Simulation summary

tetragonal NbP (niobium monophosphide) (space group I4₁md, no. 109), +1% biaxial strain in the (001) plane / GGA-PBE / lattice parameter a 3.375 Å / lattice parameter c 11.32 Å / calculated density 6.382 g/cc / ⟨d_NN⟩ 2.545 Å / shortest bond length from P to its first coordination sphere 2.545 Å / longest P bond length in the first coordination shell 2.560 Å [experimental value: unstrained NbP (non-centrosymmetric tetragonal, I41md): a = 3.335, c = 11.379 Å (300 K, powder XRD); unstrained NbP (tetragonal, I41md): density 6.54 g/cm³ (theoretical density)]
trigonal ordered Hf₀.₂₅Zr₀.₇₅Se₂ (space group P-3m1, no. 164), +1.6% biaxial strain in the (0001) plane / PET-OMat-S+D3(BJ) (machine-learned potential) / atomic volume 24.9 Å^3/atom